DFT results

At the SCAN level, Ca1 Hg3 S1 Te3 (Amm2) shows a mean atomic volume of 34.4 Å^3/atom.
At the SG4 level, Au1 Cu1 (Pm-3m) shows a mean atomic volume of 14.2 Å^3/atom. As measured, Au1 Cu1 (P4/mmm) has a volume of 14.39 Å³/atom (diffraction).
According to DFT-PBEsol, Cd6S2SeTe3 (P3m1) (+2% uniaxial strain along [0001]) has a mean atomic volume of 30.1 Å^3/atom.
At the PET-OMat-S (machine-learned potential) level, Al3 Rh4 W1 (I4/mmm) shows a mean atomic volume of 14.2 Å^3/atom.
At the AM05 level, rock-salt tin selenide (Fm-3m) ((111) biaxial strain, ε = +1.5%) shows a mean atomic volume of 27.3 Å^3/atom. Measurements on unstrained SnSe (Fm-3m) find a volume of 27.27 Å³/atom (diffraction).
According to MACE-MPA-0 (machine-learned potential), Co1 Mn1 Ni1 V1 (Pmmm) has a mean atomic volume of 11.4 Å^3/atom.
According to SevenNet-l3i5 (machine-learned potential), EuNi2Sb2 (I4/mmm) has a mean atomic volume of 20.8 Å^3/atom.
At the DFT (r2SCAN) level, germanium carbide (GeC) (R3m) shows a mean atomic volume of 11.9 Å^3/atom.